compound	symmetry	system	observed	method	remark	computed Eg^dir [eV]
PbBi2Te4 (lead bismuth telluride)	R3m	two-dimensional structure, 1 layer thick	-	DFT-LDA	doubtful: the gap is so narrow that the bands may be crossed or inverted	0.247
delta-GaSe	-	two-dimensional structure, 3 ML	GaSe (P63mc): band gap = 3.5 eV (film, 1 layer, 77 K, scanning tunnelling spectroscopy)	PBE+D3(BJ)	-	1.297
ordered Sn0.5Ge0.5S	Pmc21	two-dimensional structure, 4 ML	-	PBE0@PBE	-	1.677
ZrPCl	P3m1	two-dimensional structure, 1 layer thick	-	HSE06@PBE	-	2.911
ordered Hf0.5Zr0.5O2	C2/m	two-dimensional structure, 2 ML	-	GLLB-SC	-	7.611
GaAl2P3 (gallium aluminum phosphide)	P3m1	(11-20) facet, 7.7 Å thick film	-	HSE06 hybrid DFT	-	2.255
BiSbSe2Te	R-3m	two-dimensional structure, 2 ML	bulk BiSbSe2Te (tetradymite solid solution, R-3m): band gap = 0.3 eV (77 K, scanning tunneling spectroscopy)	HSE06 hybrid DFT	-	1.078
brucite-type CdH2O2	-	two-dimensional structure, 4 ML	-	r2SCAN meta-GGA	-	2.452